[PBEsol] ordered Ta0.25Nb0.75As0.25Sb0.75 (space group Pmm2): volume = 19.8 Å³ per atom
[LDA+U] ordered CuAl0.5Ga0.5Cl4 (space group C2) (remark: doubtful: it includes the strain energy of another functional's geometry): energy of mixing from CuGaCl4 and CuAlCl4 in the I-4 structure = 0.043 meV/atom
[PET-MAD-S 1.6 (machine-learned potential)] RbMgSb (space group P4/nmm) (remark: without LO-TO splitting): highest zone-center phonon = 257 cm⁻¹
[r²SCAN+D3(BJ)] K3Ag3Bi2 (space group R-3m): lowest optical phonon at the zone centre (negative if imaginary) = 48.96 cm⁻¹
[PBEsol] NiAuSn4 (space group P4/mmm): density of states within about 0.2 eV of the Fermi level = 0.405 states/eV per atom, shear modulus (Hill average) = 12.98 GPa, Young's modulus (Hill average) = 37.05 GPa, elastic constant C11 = 108.3 GPa, elastic constant C12 = 77.97 GPa, elastic constant C13 = 67.95 GPa
[PBEsol] ZrAuAl (space group F-43m): volume = 20.3 Å³ per atom
[PBEsol] SrSe3 (space group Pc): density = 4.930 g/cm³, mean distance to the nearest neighbour = 2.576 Å, lattice constant a = 5.118 Å, lattice constant b = 7.359 Å, lattice constant c = 7.438 Å, β of the conventional cell = 128.7 °
[BLYP] Ti3TaIn2C2 (space group P3m1): density of states within about 0.2 eV of the Fermi level = 0.424 states/eV per atom
[PBEsol] ordered SrGa1.5Al0.5 (space group P-6m2): resistivity from phonons at 300 K (in the basal plane) = 28.89 μΩ cm, resistivity from phonons at 300 K (along c) = 68.33 μΩ cm, electron-phonon coupling constant λ = 0.410, electrons' mean free path at 300 K = 6.585 nm
[r2SCAN] MnAl5 (space group P-62m), under biaxial strain of +1% in the (0001) plane: lowest optical phonon at the zone centre (negative if imaginary) = 182.4 cm⁻¹
[HSE06] BaB2PbO6 (space group R-3), +2% biaxial strain in the (10-10) plane: calculated band gap = 3.35 eV
[PET-OMat-S (machine-learned potential)] HfNbTi2C4 (space group P2/m): formation energy = -0.82 eV per atom
[r2SCAN] ordered Cs0.5Rb0.5Na0.25Li0.75S (space group Fmm2): density = 3.233 g/cm³, mean distance to the nearest neighbour = 2.849 Å, lattice constant a = 9.055 Å, lattice constant b = 9.087 Å, lattice constant c = 15.20 Å, mean distance from the Li site to its first shell of neighbours = 2.891 Å
[PBEsol] CdS (space group R3m) (remark: without LO-TO splitting): highest zone-center phonon = 296 cm⁻¹; vs measured: CdS (F-43m): highest zone-centre phonon 246 cm⁻¹ (film, 4.1 nm, 100 K, in situ resonant Raman)
[r²SCAN0] Ga2AlTe3 (space group C2/m), -1.2% uniaxial strain parallel to [010]: calculated smallest direct gap = 2.870 eV
[vdW-DF2] ordered Rb0.5Li0.5Br (space group Immm), -0.75% uniaxial strain parallel to [100]: calculated band gap = 3.89 eV
[r²SCAN+D3(BJ)] NaBaBO3 (space group C2/m): lowest optical phonon at the zone centre (negative if imaginary) = 82.96 cm⁻¹, mean electronic relative permittivity = 2.977, long-wavelength refractive index (mean over directions) = 1.726
[MN12-SX] 1T-NbSe2 (space group P-3m1), at 8 GPa: calculated band gap = 0.00 eV; vs measured: NbSe2 (P63/mmc) at ambient pressure: band gap 0 eV (a metal, no gap)
[r²SCAN+SOC] ZrAgPdAu (space group Pmmm): formation energy = -0.31 eV per atom
[HSE06] CdSnCl6 (space group R-3) (remark: doubtful): hole mass (harmonic mean over directions) = 1.817 m_e
[PBEsol] ordered Mg0.2Zn0.8S (space group I-4): formation energy = -0.94 eV per atom
[r2SCAN] YGaH6 (space group R-3m), +2% biaxial strain in the (0001) plane, other dimensions held: density of states within about 0.2 eV of the Fermi level = 0.064 states/eV per atom, energy relative to the unstrained cell = 3.827 meV/atom, mean in-plane stress, positive in tension = 3.437 GPa
[HSE06] Mg2Cd2HgTe5 (space group R3m), -2.4% biaxial strain in the (0001) plane: calculated band gap = 1.35 eV
[r2SCAN] ordered Ba2Sb0.25As0.75 (space group Amm2): formation energy = -1.06 eV per atom